[DFT-PBE] CaZnCl4, two-dimensional structure, biaxially strained in plane by +0.75%: calculated minimum direct band gap = 4.183 eV
[hybrid DFT (HSE06)] Sc3Al2GaN6 (C2/m): calculated minimum direct band gap = 1.888 eV
[PBE+D3(BJ)] AuSe2NbO7 (Cmcm): calculated minimum direct band gap = 0.769 eV
[DFT (LDA)] GaAl6P7 (Cm): calculated minimum direct band gap = 1.808 eV
[DFT (LDA)] K6ZnS4 (P63mc), -1.5% uniaxial strain along [11-20]: calculated minimum direct band gap = 1.896 eV
[DFT (r2SCAN)] Pb2SSe (R-3m): calculated minimum direct band gap = 0.559 eV [experimental value: PbS0.5Se0.5 (alloy, Fm-3m): band gap 0.33 eV (300 K)]
[DFT-PBEsol] PbSnO3 (Pm-3m), on the lattice of PbTiO3: calculated minimum direct band gap = 2.933 eV [experimental value: unstrained PbSnO3 (Fd-3m): band gap 2.8 eV (powder, UV-vis diffuse reflectance)]
[PBEsol+U] HgZnS2 (P3m1), +0.8% [0001] uniaxial strain: calculated minimum direct band gap = 0.218 eV
[DFT-PBEsol] fluorite TiO2 (Fm-3m): calculated minimum direct band gap = 1.795 eV [experimental value: TiO2 (anatase, I41/amd): smallest direct gap 3.98 eV (experiment quoted from earlier work)]
[HSE06@PBE] 4H-carborundum, P63mc starting geometry: calculated minimum direct band gap = 4.408 eV [experimental value: SiC (cubic, F-43m): smallest direct gap 6.0 eV (300 K)]
[r2SCAN+rVV10] W4Se7Te (P3m1), -4.5% (0001) biaxial strain: calculated minimum direct band gap = 1.067 eV
[hybrid DFT (HSE06)] gallium mononitride (P6_3/mmc), external pressure of 10 GPa: calculated minimum direct band gap = 3.230 eV [experimental value: GaN (wurtzite, P63mc) at ambient pressure: band gap 3.4 eV (at Γ)]
[HSE06@PBE] TaNbSe5 (Cm), +3% [001] uniaxial strain: calculated minimum direct band gap = 1.295 eV
[DFT-PBEsol] zinc silicon nitride (R-3m): calculated minimum direct band gap = 2.770 eV
[DFT-PBE] In3AlO6 (R3), -2% (10-10) biaxial strain: calculated minimum direct band gap = 2.141 eV
[PBEsol0] diamond (carbon): calculated minimum direct band gap = 7.716 eV [experimental value: smallest direct gap 7.3 eV (diamond, 298 K)]
[PBE+D3(BJ)] GeSnS3Se (P3m1): calculated minimum direct band gap = 0.800 eV
[r2SCAN+D3(BJ)] CdSnO2 (Pm), keeping the MgSnO2 lattice: calculated minimum direct band gap = 0.729 eV
[r2SCAN+rVV10] titanium trisulphide (P2_1/m): calculated minimum direct band gap = 0.506 eV [experimental value: optical gap 1.0 eV (rounded literature value)]
[DFT (LDA)] InAlPAs (Pmm2), [001] axis strained by +1%, remaining dimensions unchanged: calculated minimum direct band gap = 0.832 eV
[hybrid DFT (HSE06)] Hf2S3Se (P3m1), +3.38% shear deformation between [0001] and [11-20]: calculated minimum direct band gap = 2.211 eV
[DFT-PBE] W2MoS6, sheet, +4.8% uniaxial strain along a shortest lattice vector: calculated minimum direct band gap = 1.619 eV
[PBE0] Sn2CO2 (I-4m2): calculated minimum direct band gap = 1.907 eV
[DFT (LDA)] NaCaBr3 (Pm-3m): calculated minimum direct band gap = 3.178 eV
[DFT-PBE] Ruddlesden-Popper dibarium stannate, +1.5% (110) biaxial strain: calculated minimum direct band gap = 2.988 eV
[HSE06@PBE] Cd2Zn6S6TeSe (Pm), +3% biaxial strain in the (100) plane, other dimensions held: calculated minimum direct band gap = 1.377 eV
[GW (G0W0@LDA)] 2H-MoTe2 (P63/mmc), -2% biaxial strain in the (0001) plane: calculated minimum direct band gap = 1.415 eV [experimental value: MoTe2 (P63/mmc): smallest direct gap 1.06 eV (roughly, as the A exciton's energy, at an unstated temperature, by spectroscopic ellipsometry, on exfoliated multilayer flakes)]
[hybrid DFT (HSE06)] osmium diantimonide (Pnnm): calculated minimum direct band gap = 1.341 eV
[GW (G0W0@PBE)] 2H-tungsten(IV) selenide (P6_3/mmc) (remark: doubtful): calculated minimum direct band gap = 1.628 eV [experimental value: smallest direct gap 1.71 eV (2H, 77 K, A exciton transition energy, exciton binding not added)]
[hybrid DFT (HSE06)] RuFeTe4 (P2/m), +1% uniaxial strain along [010]: calculated minimum direct band gap = 1.572 eV
[RPBE] Ga3AlN4 (P-43m): calculated minimum direct band gap = 1.948 eV [experimental value: Ga3AlN4 (alloy, P63mc): band gap 3.95 eV (film, 106 nm, 300 K, spectroscopic ellipsometry)]
[DFT-PBEsol] Cd3S2Se (P3m1), +1% uniaxial strain along [0001]: calculated minimum direct band gap = 0.509 eV